Simulation summary

Crystal & Symmetry & System & Theory & Remark & Result & measured \\
\hline
YScGa$_{2}$N$_{4}$ & #8 & at 9 GPa & DFT-PBE & - & hole eff. mass (directional harmonic avg.) 0.592 m₀ & - \\
BaAl$_{2}$TiO$_{6}$ & #11 & - & DFT-PBEsol & - & a 5.269 Å; lattice parameter b 9.661 Å; cell parameter along the c axis 5.271 Å; mass density 4.150 g cm⁻³; mean NN distance 1.858 Å; β (conventional cell) 91.64 degrees & - \\
ZrPtGe & F-43m & - & AM05 & - & volume per atom 19.3 Å³ per atom & ZrPtGe (Pnma): volume = 16.91 Å³/atom (295 K, diffraction) \\
Co$_{2}$GaO$_{3}$F & #62 & - & DFT-r2SCAN & - & magnetization M 0.86 μB/atom & - \\
Sc2Au2O3Se3 & C2 & +0.5% uniaxial strain along [100] & DFT-PBEsol & - & maximum distance from Sc to its first-shell neighbors 1.946 Å; strain averaged over the two transverse directions -0.256 % & - \\
A15 V$_{3}$Pb & - & -0.8% [111] uniaxial strain & DFT (LDA) & - & volume per atom 14.8 Å³ per atom & unstrained V3Pb (Pm-3n): volume = 15.04 Å³/atom (diffraction) \\
AgCuAl$_{2}$ & #8 & -0.8% [001] uniaxial strain & DFT-PBEsol & - & calculated energy band gap 0.00 eV & - \\
Bi2Te3 & R-3m & +1.6% biaxial strain in the (0001) plane & PBE+D3(BJ) & - & lowest optical phonon frequency at Γ (imaginary shown as negative) 41.96 cm^-1 & - \\
alpha-quartz silica & - & (0001) in-plane biaxial strain of +1%, no out-of-plane cell relaxation & HSE06@PBE & - & calculated minimum vertical band gap 8.043 eV & unstrained SiO2 (P42/mnm): optical gap = 8.75 eV (single crystal, 290 K, optical absorption threshold) \\
Al$_{2}$NP & #187 & - & PBE+D3 & - & calculated minimum vertical band gap 0.624 eV & - \\
B2 RhAl & Pm-3m & - & DFT-r2SCAN & - & formation energy -1.17 eV/atom & formation enthalpy = -212.7 kJ/mol (powder, direct synthesis calorimetry) \\
BaPbTi$_{2}$O$_{6}$ & #38 & - & DFT-PBEsol & - & formation energy -2.82 eV/atom & - \\
manganese phosphide (MnP) & #194 & - & PET-OMat-S (machine-learned potential) & not the ground state & volume per atom 12.7 Å³ per atom & MnP (Pnma): volume = 12.34 Å³/atom (diffraction) \\
ordered In$_{0.5}$Ga$_{0.5}$S & - & nanosheet & DFT (LDA) & - & average in-plane Young's modulus of the sheet 70.97 N/m & - \\
LiAgB$_{2}$Si$_{2}$ & #164 & at 6 GPa & DFT-PBE & - & a 3.389 Å; cell parameter along the c axis 7.624 Å; mass density 4.216 g cm⁻³; mean NN distance 2.206 Å; shortest Ag nearest-neighbour distance 2.814 Å; maximum distance from Ag to its first-shell neighbors 2.892 Å & - \\
aluminum (Al) & #225 & - & DFT-PBE & - & compression modulus 78 GPa & bulk modulus = 70 GPa (typical value) \\
chalcopyrite zinc tin phosphide & #122 & - & DFT (LDA) & - & hole eff. mass (directional harmonic avg.) 0.148 m₀ & - \\
AuCu3-type ThSn$_{3}$ & - & (001)-plane biaxial strain: -1% & DFT-PBEsol & - & electronic DOS in a window of about ±0.2 eV centered on the Fermi energy 0.725 states/eV per atom; strain energy per atom 1.103 meV atom⁻¹; avg. in-plane stress (+ = tension) -0.689 GPa & - \\
lithium bismuthate (LiBiO$_{3}$) & #148 & in the LiNbO$_{3}$ lattice & HSE06@PBE & - & calculated energy band gap 2.85 eV & unstrained LiBiO3 (Pccn): optical gap = 1.63 eV (diffuse reflectance) \\
SbBP$_{2}$ & #156 & - & DFT-PBE & - & volume per atom 20.2 Å³ per atom & - \\
Li$_{6}$CO & #187 & - & DFT-PBEsol & - & formation energy -0.38 eV/atom & - \\
Lu4Ti3O12 & R-3 & - & PW91 & - & CBM effective mass 1.43 m₀ & - \\
BiSbSeTe$_{2}$ & - & nanosheet, +1% equibiaxial in-plane strain & DFT-HSE06 & - & calculated energy band gap 1.09 eV & - \\
Ru$_{2}$PtNi & #10 & at 3 GPa & DFT-PBE & - & volume per atom 13.5 Å³ per atom & - \\
ordered H$_{2}$Mg$_{0.5}$Cd$_{0.5}$O$_{2}$ & - & nanosheet, +4% equibiaxial in-plane strain & DFT-PBE & - & ionization potential (IP) 4.35 eV & - \\
InAl$_{2}$As$_{3}$ & #36 & - & PET-OMat-S (machine-learned potential) & - & elastic-constant Debye temperature T$_{D}$ 314.1 K & - \\
alumina (Al$_{2}$O$_{3}$) & #148 & (0001)-plane biaxial strain: -4.5% & DFT-PBE & - & a 4.631 Å; cell parameter along the c axis 13.83 Å; mass density 3.954 g cm⁻³; mean NN distance 1.816 Å; shortest O nearest-neighbour distance 1.797 Å; maximum distance from O to its first-shell neighbors 1.980 Å & unstrained Al2O3 (corundum, R-3c): density = 4 g/cm³ (298 K) \\
Mn$_{3}$Cu$_{3}$O$_{8}$ & #166 & - & PBE+U & - & maximum local spin moment 3.680 μB & - \\
LiPb$_{2}$O$_{6}$I & #225 & - & AM05 & - & CBM effective mass 0.82 m₀ & - \\
BaSrPtO$_{4}$ & #107 & - & DFT-PBEsol & - & calculated energy band gap 0.00 eV & - \\
ordered CdS$_{0.5}$Se$_{0.5}$ & #31 & - & DFT-PBE & without LO-TO splitting & highest optical phonon frequency at Γ 262 cm^-1 & - \\
RbBSe$_{3}$ & #14 & (100)-plane biaxial strain: +0.8% & DFT-PBEsol & - & volume per atom 26.6 Å³ per atom & unstrained RbBSe3 (P21/c): volume = 26.77 Å³/atom (diffraction) \\